Formula	Symmetry	System	Theory	Remark	Result	experimental value
In6N4PAs	P3m1	-1% biaxial strain in the (0001) plane	DFT-r2SCAN	-	V/N 18.7 Å3/atom	-
V3Ag2	No. 139	-	DFT-r2SCAN	-	heat of formation 0.16 eV/atom	-
SrAg2GeS3Se	No. 4	-	PET-MAD-S 1.6 (machine-learned potential)	-	polycrystalline shear wave velocity 1.827 km s⁻¹; Θ_D (elastic) 213.0 K	-
CuBiO2	No. 28	-	DFT (LDA)	-	heat of formation -0.72 eV/atom	-
V2ClI5	Amm2	-	rev-vdW-DF2	-	V/N 32.8 Å3/atom	-
rhombohedral graphite (C)	No. 166	uniaxial strain ∥ [0001]: -2%	r2SCAN+rVV10	-	lattice parameter a 2.457 Å; lattice parameter c 9.825 Å; mass per unit volume 2.329 g cm⁻³; average distance from each atom to its closest neighbor 1.419 Å; smallest first-neighbour distance of carbon 1.419 Å; distance from carbon to the furthest atom in its first coordination sphere 1.419 Å	unstrained C (phase not stated): density = 2200 kg/m³ (293 K, solid carbon); unstrained C (β-graphite (rhombohedral, 3R), R-3m): a = 2.456, c = 10.044 Å
PtCoNi14	Amm2	-	DFT-PBEsol	-	magnetization M 0.67 μ_B/atom	-
CoCu	No. 164	-	EAM (force field)	-	V/N 11.7 Å3/atom	-
Cr3Fe5	Cmmm	-2% biaxial strain in the (001) plane	DFT-PBEsol	doubtful	magnetization M 0.37 μ_B/atom	-
C9H7N3OTe	No. 2	-	rVV10	-	hole conductivity effective mass (directional harmonic mean) 1.875 m0; modulus of rigidity (Hill average) 4.51 GPa; E_VRH 12.26 GPa; VRH Poisson's ratio 0.358	-
LiBiO3	No. 161	in the LiNbO3 lattice	evGW@r2SCAN	-	theoretical min. direct gap 2.738 eV	unstrained LiBiO3 (Pccn): optical gap = 1.8 eV (diffuse reflectance)
SrMgGe4	No. 191	-	PET-OMat-S (machine-learned potential)	-	heat of formation -0.22 eV/atom	-
YCu	No. 63	-	DFT-r2SCAN	-	V/N 21.5 Å3/atom	-
AgTlMnTe2	F222	at 2 GPa	DFT-r2SCAN	-	highest spin moment of any atom 4.235 μB	-
HfIrSi	No. 189	-	TASK	-	average DOS within approximately ±0.2 eV of the Fermi level 0.364 states/eV per atom	-
ordered MnTe0.375Se0.625	No. 8	in the Zn8Te3Se5 lattice	rVV10	-	theoretical bandgap energy 0.00 eV	-
WMo2SnSe8	No. 156	-	DFT (LDA)	doubtful: it includes the strain energy of another functional's geometry	heat of formation -0.42 eV/atom	-
NbVS5	No. 129	-	PET-MAD-S 1.6 (machine-learned potential)	-	single-crystal elastic constant C44 10.43 GPa; VRH Poisson's ratio 0.271; isotropic aggregate V_P 4.159 km s⁻¹; polycrystalline shear wave velocity 2.330 km s⁻¹; Θ_D (elastic) 262.1 K	-
LaAu2CdGa2	No. 164	uniaxial strain ∥ [0001]: +3%	DFT-r2SCAN	doubtful	energy relative to the unstrained structure 3.594 meV/atom	-
ZrPt3Ge2Si2	No. 6	-	DFT-r2SCAN	-	V/N 16.8 Å3/atom	-
GdCoPbSi2	No. 39	-	DFT-r2SCAN	-	theoretical bandgap energy 0.00 eV	-
PdFe2Te4	No. 12	90° spiral magnetic order	DFT-PBEsol	-	highest spin moment of any atom 1.168 μB; total energy with respect to the ferromagnetically initialised state 23.66 meV per Fe atom	-
Pt8Zr	I4/mmm	-	DFT-r2SCAN	-	mass per unit volume 19.34 g cm⁻³; average distance from each atom to its closest neighbor 2.797 Å; lattice parameter a 8.449 Å; lattice parameter c 3.974 Å; mean distance between the zirconium site and the 12 closest atoms 2.801 Å	a = 8.411, c = 3.96 Å (polycrystal, X-ray diffraction at room temperature)
Co4Ag3	No. 166	uniaxial strain ∥ [11-20]: +0.75%	PET-OMat-S (machine-learned potential)	-	V/N 14.0 Å3/atom	-